At the PET-OMat-S (machine-learned potential) level, orthorhombic copper germanium selenide (Imm2) (biaxially strained by +1% in the (001) plane) shows a volume of 22 Å3/atom. As measured, unstrained Cu2GeSe3 (Cc) has a volume of 21.48 Å³/atom (293 K, diffraction). At the GGA-PBE level, SnPbSe$_2$ (R$\bar{3}$m) shows a volume of 29 Å3/atom. At the GLLB-SC level, antifluorite dimagnesium germanide (under 1 GPa pressure) shows a harmonic mean of the directional hole effective masses of 0.216 m₀. When Mg2Ge (CaF2 type, Fm-3m) at ambient pressure is measured, the hole mass is 0.31 m_e (single value for the two degenerate upper valence bands). At the GGA-PBE level, Cd$_2$SSe (P3m1) (uniaxially strained by +3% along [0001], zero transverse strain) shows an E$_{strain}$ of 5.418 meV/atom and a uniaxial stress (tension positive) of 2.328 GPa. At the GGA-PBEsol level, Ge$_5$C (P3m1) shows an a-axis lattice constant of 3.767 Å, a c of 9.326 Å, a ρ$_{calc}$ of 5.437 g/cm³ and a mean nearest-neighbor separation of 2.222 Å. According to GGA-PBEsol, Cu$_3$S$_2$Se (P$\bar{6}$m2) has an a-axis lattice constant of 3.791 Å, a c of 16.55 Å, a ρ$_{calc}$ of 5.381 g/cm³, a mean nearest-neighbor separation of 2.237 Å, a minimum distance from S to its nearest neighbors of 2.189 Å and a longest S bond length in the first coordination shell of 2.310 Å. At the GGA-PBE level, Ta$_2$O$_5$ (ditantalum pentoxide) (Cmmm) (uniaxially strained by +4.5% along [001], zero transverse strain) shows a mean nearest-neighbor separation of 1.973 Å, a minimum distance from Ta to its nearest neighbors of 1.913 Å and a longest Ta bond length in the first coordination shell of 2.221 Å. At the PET-MAD-S 1.6 (machine-learned potential) level, SnCaNCl (R3m) (remark: without LO-TO splitting) shows a highest Γ-point phonon frequency of 479 cm⁻¹.